tetragonal CoPt$_7$ (I4/mmm) by r2SCAN meta-GGA -> lowest optical phonon at the zone centre (negative if imaginary) 75.99 cm⁻¹
Cu2InAlSe2S2 (P1) by HSE06 hybrid DFT -> highest zone-centre vibration of the computed cell 422.8 cm⁻¹, energy of mixing from Cu2InAlS4 and Cu2InAlSe4 in the I-4 structure 4.210 meV/atom
tetragonal Mg$_5$InAl (P4/mmm) by r2SCAN meta-GGA -> volume 23.2 Å³/atom
rhombohedral KB$_2$SbO$_6$ (R$\bar{3}$) by DFT (PBEsol) -> volume 12.6 Å³/atom [experimental value: KB2SbO6 (Cc): volume 12.15 Å³/atom (293 K, diffraction)]
Ti2CuAl5 (Cmmm) by mBEEF (remark: doubtful: it includes the strain energy of another functional's geometry) -> formation energy -0.46 eV/atom
ScInNb2S8 (P2) by r2SCAN meta-GGA -> hole mass (harmonic mean over directions) 0.402 m_e, highest zone-centre vibration of the computed cell 403.3 cm⁻¹
Au, uniaxial strain ∥ [111]: -0.75% by optB86b-vdW -> resistivity times mean free path, ρλ (in the basal plane) 8.436 10⁻¹⁶ Ω m², resistivity times mean free path, ρλ (along c) 8.485 10⁻¹⁶ Ω m²
Hf2ZrSnSe8 (P3m1) by r²SCAN+D3(BJ)-ATM -> lowest optical phonon at the zone centre (negative if imaginary) 14.12 cm⁻¹, mean electronic relative permittivity 9.332, long-wavelength refractive index (mean over directions) 3.055